Calculated properties

## MgPb3S2Se2 (R3m)
HISS+SOC results
theoretical minimum direct band gap: 0.588 eV

## Bi2Te2Se (P2_1/m, no. 11), (100) surface plane, film thickness 12.3 Å
DFT-LDA results
theoretical minimum direct band gap: 0.416 eV
experimental value: bulk Bi2Te2Se (kawazulite, rhombohedral tetradymite-type, R-3m): band gap 0.3 eV (single crystal, 295 K, infrared reflectance with Kramers-Kronig analysis)

## gallium tantalate (Pnc2, no. 30)
HISS results
theoretical minimum direct band gap: 6.072 eV

## SrAsH (P2_1/m, no. 11), (110) surface plane, film thickness 12.6 Å
HISS results
theoretical minimum direct band gap: 1.784 eV

## ZnLaPO (P4/nmm, no. 129), (100) surface plane, film thickness 8.0 Å
HSE06 hybrid DFT results
theoretical minimum direct band gap: 2.045 eV
experimental value: bulk ZnLaPO (P4/nmm): band gap 1.5 eV (approximate)

## Na2CdSnS4 (I-4)
r2SCAN-L results
theoretical minimum direct band gap: 2.245 eV

## AuNa2RbO2 (Pnnm, no. 58)
HISS+SOC results
theoretical minimum direct band gap: 3.731 eV

## In2PAs (Pmn2_1, no. 31), (100) surface plane, film thickness 6.3 Å
r2SCAN meta-GGA results
theoretical minimum direct band gap: 0.833 eV

## YSeO3F (P2_1/c, no. 14), (001) surface plane, film thickness 3.5 Å
HSE06 hybrid DFT results
theoretical minimum direct band gap: 6.436 eV

## SnHg2Rb2I4 (I4/mmm, no. 139), (101) surface plane, film thickness 12.5 Å
rMS-RPBEl results
theoretical minimum direct band gap: 0.961 eV

## Ba2MgBi2 (Cmc21), (110) surface, 14.4 Å film
HSEsol results
theoretical minimum direct band gap: 0.952 eV

## Zr3TiS8 (R-3m)
evGW0@r2SCAN results
theoretical minimum direct band gap: 1.750 eV

## W3Ta2S8Se2 (Cm, no. 8), nanosheet, 1L
r2SCAN meta-GGA results
theoretical minimum direct band gap: 0.415 eV

## CaTiF6 (Fm-3m)
HISS results
theoretical minimum direct band gap: 8.177 eV

## ZnBeGe2As4 (I-42m, no. 121), (100) surface plane, film thickness 11.1 Å
HISS results
theoretical minimum direct band gap: 0.188 eV

## AlCd2AgSe4 (I-42m, no. 121), (100) surface plane, film thickness 9.0 Å
HISS results
theoretical minimum direct band gap: 2.486 eV

## InLiSi2O6 pyroxene, (001) surface plane, film thickness 7.6 Å
HSE12 results
theoretical minimum direct band gap: 3.827 eV

## Y2Se2Te (Immm, no. 71)
GW (G0W0 from PBEsol) results
theoretical minimum direct band gap: 2.754 eV

## Ba4GeBr4 (C2/m, no. 12), (110) surface plane, film thickness 13.5 Å
HISS+SOC results
theoretical minimum direct band gap: 1.063 eV

## HgCsFCl2 (P2_1/m, no. 11), (010) surface plane, film thickness 4.5 Å
MS-B86bl results
remark: doubtful: the cells may differ in a second way, such as a distortion that only some of them made, so their differences needn't come from the stated change
theoretical minimum direct band gap: 3.841 eV

## In2ZnAg2S5 (Cm, no. 8), (010) surface plane, film thickness 7.9 Å
r2SCAN meta-GGA results
theoretical minimum direct band gap: 1.371 eV

## BaMgS2 (Pnma), (100) surface, 10.7 Å film
DFT (PBEsol) results
theoretical minimum direct band gap: 1.412 eV

## Bi2Sr2O2Te3 (C2/m, no. 12), (010) surface plane, film thickness 4.2 Å
HSE06 hybrid DFT results
theoretical minimum direct band gap: 2.294 eV

## fluorite ceria, (111) surface plane, film thickness 6.2 Å
HSE06 hybrid DFT results
theoretical minimum direct band gap: 3.667 eV
experimental value: bulk CeO2 (cubic fluorite, Fm-3m): smallest direct gap 3.27 eV (powder, UV-vis absorption)

## HfBa2OS3 (Immm, no. 71), (010) surface plane, film thickness 10.0 Å
r2SCAN meta-GGA results
theoretical minimum direct band gap: 2.093 eV

## CuGeNO (Pmc2_1, no. 26), (010) surface plane, film thickness 13.5 Å
PBEsol+D3(BJ) results
theoretical minimum direct band gap: 0.917 eV

## KAg2VO4 (I-42m)
r2SCAN+D3(BJ)-ATM results
theoretical minimum direct band gap: 1.473 eV

## TlPS3 (Immm, no. 71)
HISS results
theoretical minimum direct band gap: 3.325 eV

## Mo2SSeTe2 (C2/m, no. 12)
HSE06+D3 results
theoretical minimum direct band gap: 1.615 eV

## B2PAs (I-42d)
TASK results
theoretical minimum direct band gap: 1.695 eV

## PdSr2O4 (Pbam, no. 55), (010) surface plane, film thickness 9.8 Å
HISS+SOC results
theoretical minimum direct band gap: 3.076 eV

## NbNaK2O4 (I-4, no. 82)
HSE12s results
theoretical minimum direct band gap: 5.699 eV